At the SevenNet-l3i5 (machine-learned potential) level, Cs2AuH5 (I4mm) (-1% biaxial strain in the (001) plane) shows a cell volume per atom of 22.8 Å^3/atom.
According to HSE06+D3, InS (P63/mmc) has a cell volume per atom of 27.0 Å^3/atom. As measured, InS (Pnnm) has a volume of 23.29 Å³/atom (diffraction).
At the PET-OMat-S (machine-learned potential) level, ordered Ta2.75Nb0.25Cr (Pm-3m) shows a cell volume per atom of 16.6 Å^3/atom.
According to DFT (PBEsol), ordered In0.6Ga0.4Sb0.4As0.6 (Cm) has a cell volume per atom of 28.3 Å^3/atom.
According to BEEF-vdW, Al5Pt2Ti (I4/mmm) has a cell volume per atom of 15.5 Å^3/atom.
At the hybrid DFT (HSE06) level, ordered Rb0.5Cs0.5ScS2 (P-6m2) shows a cell volume per atom of 25.1 Å^3/atom.
At the rVV10 level, C4H6O2 (P21/c) shows a cell volume per atom of 8.4 Å^3/atom. Experiment gives it a volume of 8.96 Å³/atom (180 K, diffraction).
According to r2SCAN+D3(BJ), C4H5N3Se (P-1) (at a pressure of 1.5 GPa) has a cell volume per atom of 9.9 Å^3/atom.
At the SCAN+rVV10 level, Ga3HgIr4 (P4/mmm) shows a cell volume per atom of 14.3 Å^3/atom.
At the DFT (r2SCAN) level, TaLu2ScO7 (Cmcm) shows a cell volume per atom of 12.4 Å^3/atom.
At the DFT (r2SCAN) level, Ag2Te2S (C2/m) (-3% uniaxial strain along [010]) shows a cell volume per atom of 27.1 Å^3/atom.
According to DFT (r2SCAN), CdH12TeO9 (R3) has a cell volume per atom of 9.5 Å^3/atom.
According to DFT (PBEsol), Ni4PdCo (C2/m) (+1.5% uniaxial strain parallel to [100]) has a cell volume per atom of 11.2 Å^3/atom.
At the DFT (PBEsol) level, Ca2PbNP (P4/mmm) shows a cell volume per atom of 21.1 Å^3/atom.
At the rev-vdW-DF2 level, TaS2 (R-3m) shows a cell volume per atom of 19.4 Å^3/atom. When TaS2 (Fmm2) is measured, the volume is 35.06 Å³/atom (diffraction).
According to DFT (PBEsol), B3 BeSe has a cell volume per atom of 16.9 Å^3/atom.
According to GFN1-xTB (tight binding), Pd7Ta (I4/mmm) has a cell volume per atom of 15.2 Å^3/atom.
According to DFT (r2SCAN), NaClF (I4/mmm) (+0.8% biaxial strain parallel to (110)) has a cell volume per atom of 17.1 Å^3/atom.
At the DFT-LDA level, Ga2ZnV (I-4m2) shows a cell volume per atom of 13.7 Å^3/atom.
At the EAM (force field) level, CuCoTi4 (P4/mmm) (+0.5% biaxial strain parallel to (110)) (remark: doubtful: it relaxed to a cell whose proportions differ from the given one's by over 8%) shows a cell volume per atom of 15.7 Å^3/atom.
According to PET-OMat-S (machine-learned potential), Sn5Cu2Ag (Cm) (remark: doubtful: it relaxed to a cell whose proportions differ from the given one's by over 8%) has a cell volume per atom of 22.4 Å^3/atom.
At the SevenNet-l3i5 (machine-learned potential) level, AlBa3O4F (I4/mcm) shows a cell volume per atom of 17.4 Å^3/atom.
According to DFT (r2SCAN), ordered Ca2PCl0.5I0.5 (R-3m) has a cell volume per atom of 27.7 Å^3/atom.
At the hybrid DFT (HSE06) level, FeLiBr2I2 (C2) (-1.5% biaxial strain parallel to (001)) shows a cell volume per atom of 38.6 Å^3/atom.